| crystal | symmetry | system | theory | remark | result | lab value |
|---|---|---|---|---|---|---|
| NaMoCl6 | R-3, #148 | - | DFT-LDA | - | net magnetic moment μ 0.13 Bohr magnetons per atom | - |
| B2NAs | P-4m2, #115 | - | GFN1-xTB (tight binding) | - | mean atomic volume 9.6 Å3/atom | - |
| VSe | P-6m2 | - | LAK | - | density of states within about 0.2 eV of the Fermi energy 0.888 states/eV per atom; average Fermi velocity 2.961 10⁵ m/s | - |
| TaNiSi | F-43m | - | MACE-MPA-0 (machine-learned potential) | - | bulk modulus B0 233 GPa | - |
| Pb3CdSSe3 | Imm2, #44 | - | DFT-LDA | - | hole eff. mass (directional harmonic avg.) 0.221 m_e | - |
| ordered Hf0.5Ti0.5MoN | Pm, #6 | on the lattice of HfZr2TiN2 | vdW-DF-cx | - | density of states within about 0.2 eV of the Fermi energy 0.706 states/eV per atom | - |
| PbO2 | Pnnm | at 4.5 GPa | r2SCAN meta-GGA | - | mean atomic volume 13.7 Å3/atom | PbO2 (P42/mnm) at ambient pressure: volume = 13.88 Å³/atom (diffraction) |
| YSc2InN4 | I4/mmm, #139 | +2% uniaxial strain along [110], other dimensions held | DFT (PBEsol) | - | E_strain 5.163 meV/atom; axial stress under uniaxial loading (tensile positive) 6.638 GPa | - |
| Hf3SSe5 | R3 | - | r2SCAN+D3(BJ)+SOC | - | conduction-band effective mass 0.51 m_e | - |
| Zn3V2O8 | P-1, #2 | at 5 GPa | r2SCAN meta-GGA | without LO-TO splitting | highest phonon wavenumber at q = 0 (without LO–TO splitting) 916 1/cm | - |
| MgWO4 | I4_1/a, #88 | - | PET-OMat-S (machine-learned potential) | - | mean atomic volume 11.4 Å3/atom | MgWO4 (P2/c): volume = 10.98 Å³/atom (diffraction) |
| LuAl2Ga2N5 | R3m, #160 | - | DFT (PBEsol) | - | mean atomic volume 11.9 Å3/atom | - |
| L12 MnNi3 | Pm-3m | - | DFT-LDA | - | mean atomic volume 10.3 Å3/atom | volume = 11.60 Å³/atom (diffraction) |
| Ga4BAs5 | R3m | +1% uniaxial strain along [11-20] | HSE06 hybrid DFT | - | calculated smallest direct gap 0.572 eV; E_strain 0.851 meV/atom; axial stress under uniaxial loading (tensile positive) 1.291 GPa | - |
| AgAlSe2 | P-4m2, #115 | +0.75% biaxial strain in the (001) plane | r2SCAN meta-GGA | without LO-TO splitting | highest phonon wavenumber at q = 0 (without LO–TO splitting) 390 1/cm | - |
| NaCaAt3 | P6_3/mmc, #194 | at 3 GPa | r2SCAN meta-GGA | - | volumetric strain -16.34 % | - |
| BaMoO4 | I4_1/a, #88 | on the lattice of PbMoO4 | r2SCAN meta-GGA | - | mean nearest-neighbour (NN) spacing 1.906 angstrom; avg. NN distance at the Ba site (8 neighbors) 2.640 angstrom | - |
| ordered LuTa0.5Nb0.5O4 | I-4, #82 | - | r2SCAN meta-GGA | - | ΔEf -3.47 eV atom⁻¹ | - |
| PH4Br | P4/nmm | - | r2SCAN+D3(BJ) | - | mean atomic volume 12.7 Å3/atom | - |
| Hf2PtNiGe2 | R3m, #160 | on the lattice of Ti2PtNiGe2 | DFT (PBEsol) | - | frequency of the lowest Γ-point optical mode (negative values denote imaginary frequencies) 97.51 1/cm | - |
| TaWSe2Te2 | P3m1, #156 | - | LDA+SOC | - | density of states within about 0.2 eV of the Fermi energy 0.476 states/eV per atom | - |
| SrMg2TeO6 | R-3, #148 | at 10 GPa | DD-RSH-CAM | - | calculated band gap 7.61 eV | - |
| ordered Rb0.5K0.5Ba0.5Sr0.5Br3 | R3, #146 | - | PET-OMAD-S+D3(BJ) (machine-learned potential) | - | mean atomic volume 38.3 Å3/atom | - |
| Sr3Hf2TiPt6 | Cmmm, #65 | - | HSE06 hybrid DFT | - | density of states within about 0.4 eV of the Fermi energy 0.472 states/eV per atom; highest zone-center phonon frequency of the computed cell 238.1 1/cm | - |
| L11 CuNi | - | - | r2SCAN+rVV10 | doubtful | net magnetic moment μ 0.20 Bohr magnetons per atom | - |
| MgCN2 | R-3m, #166 | +2% biaxial strain in the (0001) plane | GW (G0W0@PBEsol) | - | calculated band gap 6.05 eV | - |
| La5Si2O12 | C2/m, #12 | - | DFT (PBEsol) | - | mean atomic volume 14.1 Å3/atom | - |
| Cs2K2ZnP2 | R-3m, #166 | - | HSE06 hybrid DFT | - | ΔEf -0.40 eV atom⁻¹ | - |
| LiGaS2 | P-4m2, #115 | - | DFT (PBEsol) | doubtful | hole eff. mass (directional harmonic avg.) 0.644 m_e | - |
| MoRu3Al2 | P4/mmm | - | DFT (PBEsol) | - | density of states within about 0.4 eV of the Fermi energy 0.646 states/eV per atom; highest zone-center phonon frequency of the computed cell 357.1 1/cm | - |
| ordered Rb0.5K0.5SbS2 | C2, #5 | +1.6% biaxial strain in the (001) plane, other dimensions held | PET-OMat-S+D3(BJ) (machine-learned potential) | - | E_strain 1.876 meV/atom; mean in-plane normal stress in the tension-positive convention 0.593 GPa | - |
| antifluorite Na2S | Fm-3m, #225 | - | WC | - | mean atomic volume 23.4 Å3/atom | volume = 23.39 Å³/atom (diffraction) |